Computed values

* theta-aluminium oxide, ε_[010] = +1%, uniaxial: PET-OMAD-S (machine-learned potential) volume 9.5 Å³/atom [experiment: unstrained Al2O3 (C2/m): volume 9.37 Å³/atom (diffraction)]
* NbWTe3S, sheet: PBEsol mean distance to the nearest neighbour 2.581 Å, height between the outermost atoms 3.929 Å, lattice constant a 6.873 Å, lattice constant b 11.88 Å, mean distance from the Te site to its 3 nearest neighbours 2.763 Å
* ZrO2 (zirconium oxide) (I4_1/amd), fixed TiO2 cell: rev-vdW-DF2 theoretical smallest direct gap 4.034 eV [experiment: unstrained ZrO2 (monoclinic, P21/c): smallest direct gap 5.3 eV (electron energy loss spectroscopy)]
* K2BrI (P4/mmm): PET-OMAD-S (machine-learned potential) shear modulus (Hill average) 6.47 GPa, Young's modulus (Hill average) 16.64 GPa, elastic constant C11 21.21 GPa, elastic constant C12 13.43 GPa, elastic constant C13 4.14 GPa, elastic constant C33 30.82 GPa
* Li2FeCoO4 (R-3m): HSE06 (remark: doubtful: the cells may be in different spin or electronic states, so their differences needn't come from the stated change) magnetic moment 0.12 μB/atom
* Cd2SSe (P3m1), external pressure of 0.5 GPa: r2SCAN theoretical smallest direct gap 1.220 eV
* InAlO3 (R3m): PBEsol lowest optical phonon at the zone centre (negative if imaginary) 180.1 cm⁻¹, mean electronic relative permittivity 4.011, long-wavelength refractive index (mean over directions) 2.003, birefringence (extraordinary less ordinary index) -0.066
* Rb2KVF6 (Fm-3m): PBEsol (remark: doubtful) largest spin moment on one atom 1.497 μB
* Cu2CoF6 (P-3m1): PBE+U largest spin moment on one atom 2.850 μB
* RuCoPtSi6 (I4mm): PBEsol density of states within about 0.2 eV of the Fermi level 0.399 states/eV per atom
* Pb2SbI (P3m1): r2SCAN formation energy -0.35 eV/atom
* L10 FeNi (P4/mmm), +2% biaxial strain in the (001) plane: PBEsol volume 11.0 Å³/atom [experiment: unstrained FeNi (P4/mmm): volume 11.49 Å³/atom (diffraction)]